First-principles data

Compound	Symmetry	Case	Method	Remark	Result	measured
LaCuHf2N4	Cmcm	P substituting for N (next to 4 Hf), 1 in 16	SOGGA11	doubtful: it includes the strain energy of another functional's geometry	energy of substitution 1.62 eV	-
CrFCl2	Immm	-	LDA	-	maximum site-projected spin moment 2.971 Bohr magnetons	-
AgTaCl6	R-3, no. 148	neutral vacancy on the silver sublattice (V_Ag), 32-atom supercell	GGA-PBEsol	-	net spin magnetization integrated over the cell 0.997 Bohr magnetons; maximum site-projected spin moment 0.116 Bohr magnetons	-
Zr4S2Se5Te	P3m1	-	r²SCAN	-	D(E) averaged from about 0.4 eV below to about 0.4 eV above E_F 0.167 states/eV per atom	-
GeBiSbTe4	C2/m, no. 12	-	r2SCAN+rVV10	-	mean interlayer spacing ⟨d⟩ 13.92 angstrom	-
SrTl3	-	(111) film, ~8 Å thick, outermost Sr replaced by Ca	GGA-PBEsol	-	average nearest-neighbor distance 3.330 angstrom; out-of-plane distance between the outermost atoms 5.644 angstrom; substituent–host nearest-neighbor distance in the film 3.322 angstrom	-
Ba2ScZrO6	Fm-3m, no. 225	-	r²SCAN	-	D(E) averaged from about 0.4 eV below to about 0.4 eV above E_F 0.711 states/eV per atom	-
Sc4CuAg5	Cmmm, no. 65	-	r²SCAN	-	mean nearest-neighbour (NN) distance of copper for a coordination number of 14 3.105 angstrom	-
tetragonal SiS2	I-42d, no. 122	iron dopant on a silicon site (Fe_Si), 12.5% Fe substitution	vdW-DF2	-	computed maximum gap around the Fermi energy 1.780 eV; computed E_gap (HOMO-LUMO) 0.343 eV	-
(001) LaSbO4 surface	C2/c, no. 15	10.2-Å-thick slab	HISS	-	computed E_g^dir 4.634 eV	-
Mg2Zn2S3Te	P3m1, no. 156	neutral vacancy on the magnesium sublattice (V_Mg) (next to 1 S and 3 Te), relative to the pure elements, supercell of 32 atoms	SevenNet-l3i5 (machine-learned potential)	-	ΔE_f 2.16 eV	-
MnFeB8	P2/m, no. 10	-	HSE06	-	magnetic moment per atom 0.07 μB per atom	-
Cs2RbScF6	Fm-3m	(110) surface, 6.6 Å film	GGA-PBEsol	-	γ_surf 0.23 J m-2	-
TiMoAl4	I-4m2, no. 119	neutral vacancy on the aluminum sublattice (V_Al) (next to 8 Al and 4 Ti), relative to the pure elements, supercell of 48 atoms	PET-OMat-S (machine-learned potential)	-	ΔE_f 1.38 eV	-
SrMg2Rh	Cmcm, no. 63	calcium dopant on a magnesium site (Ca_Mg), sublattice concentration 1/16	HSE06	-	energy of substitution 0.44 eV	-
(10-10) GdPdSb surface	P63mc, no. 186	11.8-Å-thick slab	HSE06	-	D(E) averaged from about 0.2 eV below to about 0.2 eV above E_F 0.134 states/eV per atom; spin polarization around the Fermi energy 64.73 %; maximum site-projected spin moment 7.112 Bohr magnetons	-
Ca3Pd	-	(010) film, about 10 Å thick, with La for the outermost Ca	optB86b-vdW	-	work function 2.84 eV	-
1T-TiTe2	-	tantalum dopant on a titanium site (Ta_Ti), sublattice concentration 1/9	HSE06+D3(BJ)	-	D(E) averaged from about 0.4 eV below to about 0.4 eV above E_F 0.338 states/eV per atom	-
(001) Nb3Ga2C surface	P4132, no. 213	8.8-Å-thick slab	SOGGA	doubtful: it includes the strain energy of another functional's geometry	γ_surf 2.88 J m-2	-
In2TeS	Pmn21, no. 31	-	PET-MAD-S 1.6+D3(BJ) (machine-learned potential)	-	Θ_D (elastic) 195.1 K	-
monoclinic NaN3	-	-	r²SCAN	-	effective mass of electrons 1.02 m₀	-
In3GaAl4N8	Cm, no. 8	-	LDA	-	computed maximum gap around the Fermi energy 1.137 eV; computed E_gap (HOMO-LUMO) 1.137 eV	-
FeRh2Pt9	P4/mmm	Mn substituting for Fe, 1 in 4	GGA-PBEsol	-	D(E) averaged from about 0.4 eV below to about 0.4 eV above E_F 1.322 states/eV per atom; spin polarization around the Fermi energy -1.19 %; net spin magnetization integrated over the cell 17.61 Bohr magnetons; maximum site-projected spin moment 3.720 Bohr magnetons	-
SrAgIn	P-62m	(10-10) surface, 13.5 Å film	vdW-DF-cx	doubtful: it includes the strain energy of another functional's geometry	γ_surf 0.95 J m-2	-
Hf2RhZn	-	(110) film, ~9 Å thick, outermost Rh replaced by Ir	HSE06	-	work function 4.26 eV	-
CaZn2GaSi	I-4m2, no. 119	-	HSE06	-	D(E) averaged from about 0.2 eV below to about 0.2 eV above E_F 0.176 states/eV per atom	-
Pt5Au	P4/mmm	Ni substituting for Pt (site 3 of 3), 1 in 20	r²SCAN	-	a-axis lattice constant 2.796 angstrom; unit-cell edge length c 11.90 angstrom; average distance from the dopant site to its 12 nearest neighbors 2.743 angstrom; relative change in volume per atom -0.919 %	-
(100) TaPd3 surface	Pmmn, no. 59	4.5-Å-thick slab	HSE06	doubtful: it includes the strain energy of another functional's geometry	γ_surf 1.82 J m-2	-
(001) Co2Pt3Ni4 surface	C2/m, no. 12	11.1-Å-thick slab	GGA-PBEsol	-	D(E) averaged from about 0.2 eV below to about 0.2 eV above E_F 1.184 states/eV per atom; spin polarization around the Fermi energy -58.80 %; maximum site-projected spin moment 1.902 Bohr magnetons	-
CrPt2Al4	C2/m, no. 12	silicon dopant on an aluminum site (Si_Al) (11-fold site), sublattice concentration 1/24	PET-OMat-S (machine-learned potential)	-	energy of substitution 0.80 eV	-
Heusler Co2FeSi	-	-	HSE06	-	D(E) averaged from about 0.4 eV below to about 0.4 eV above E_F 0.113 states/eV per atom; spin polarization around the Fermi energy 99.92 %; maximum site-projected spin moment 3.310 Bohr magnetons	ordered moment 2.6 μB (L2_1 full Heusler, for Fe, 300 K, XMCD at L2)
ZnPI	P21/m, no. 11	-	MACE-MPA-0+D3(BJ) (machine-learned potential)	-	volume 26.5 A^3/atom	-